Simulation summary

According to DFT-r2SCAN, zinc diselenite (C2/c, #15) has a static dielectric constant of 10.3.
At the r2SCAN and r2SCAN+rVV10 level, NaMgSb (P4/nmm, #129) shows a static dielectric constant of 14.8.
At the DFT-r2SCAN level, LaAsO3 (P21/m) shows a static dielectric constant of 22.7.
At the r2SCAN and r2SCAN+rVV10 level, WMo3S8 (P-6m2, #187) shows a static dielectric constant of 11.5.
According to DFT-r2SCAN, La3CuO6 (P2/m) has a static dielectric constant of 18.4.
According to DFT-r2SCAN, α-KHoW has a static dielectric constant of 12.6.
According to r2SCAN and r2SCAN+rVV10, Sn2Se3S (P-1, #2) has a static dielectric constant of 14.5.
At the DFT-r2SCAN level, CaLaMgNbO6 (Cm, #8) shows a static dielectric constant of 35.9.
At the DFT-r2SCAN level, In2AlF9 (P321, #150) shows a static dielectric constant of 5.5.
According to r2SCAN+U and HSE06, Sr2MnO3F (P4/nmm, #129) has a static dielectric constant of 15.8.
Measurements on La2O3 (Ia-3) find a static permittivity of 17 (film, electrical measurement). At the DFT-r2SCAN level, cubic lanthanum sesquioxide (Ia-3, #206) shows a static dielectric constant of 17.3.
At the r2SCAN+U and HSE06 level, MgNiGa4O8 (R3m, #160) shows a static dielectric constant of 10.0.
According to r2SCAN and HSE06, CaHfIrO6 (P-31c, #163) has a static dielectric constant of 19.9.
At the r2SCAN and r2SCAN+rVV10 level, CuC6N2H4SCl (Ima2, #46) shows a static dielectric constant of 6.0.
According to DFT-r2SCAN, cristobalite-type phosphoryl nitride (I212121, #24) has a static dielectric constant of 6.0.
According to r2SCAN and r2SCAN+rVV10, Ba4TiSb4 (P42/nmc, #137) has a static dielectric constant of 16.8.
At the DFT-r2SCAN level, Ba2Hf3O8 (C2/m, #12) shows a static dielectric constant of 15.6.
At the DFT-r2SCAN level, ZnIn2SnP4 (I-42m, #121) shows a static dielectric constant of 12.8.
At the r2SCAN and HSE06 level, CuCrO4 (C2/c) shows a static dielectric constant of 5.8.
At the DFT-r2SCAN level, MgSc2S4 (Fd-3m) shows a static dielectric constant of 13.9.
According to r2SCAN and r2SCAN+rVV10, La6MgGe2Se14 (P3, #143) has a static dielectric constant of 16.3.
According to r2SCAN and HSE06, Ga-1212 (Sr2YCu2GaO7) has a static dielectric constant of 13.7.
At the r2SCAN+U and HSE06 level, β-LVOP shows a static dielectric constant of 9.5.
At the r2SCAN and HSE06 level, CuMg2(PO4)2 (P-1, #2) shows a static dielectric constant of 6.1.
According to DFT-r2SCAN, CuCo4InSe8 (F-43m) has a static dielectric constant of 17.6.
At the r2SCAN+rVV10 and HSE06 level, C4H6BCrF5N2 (C2/c, #15) shows a static dielectric constant of 4.3.
According to DFT-r2SCAN, Ba2SrTeO6 (R-3) has a static dielectric constant of 16.5.
According to r2SCAN and r2SCAN+rVV10, HgCd4S5 (R3m, #160) has a static dielectric constant of 10.9.
According to DFT-r2SCAN, Zn2Sn3O8 (C2/m) has a static dielectric constant of 11.7.
According to DFT-r2SCAN, SrHfF6 (P21/c, #14) has a static dielectric constant of 7.2.
At the r2SCAN and r2SCAN+rVV10 level, IrSF (P3m1) shows a static dielectric constant of 14.2.
At the DFT-r2SCAN level, RbCu2VS4 (Ama2, #40) shows a static dielectric constant of 8.2.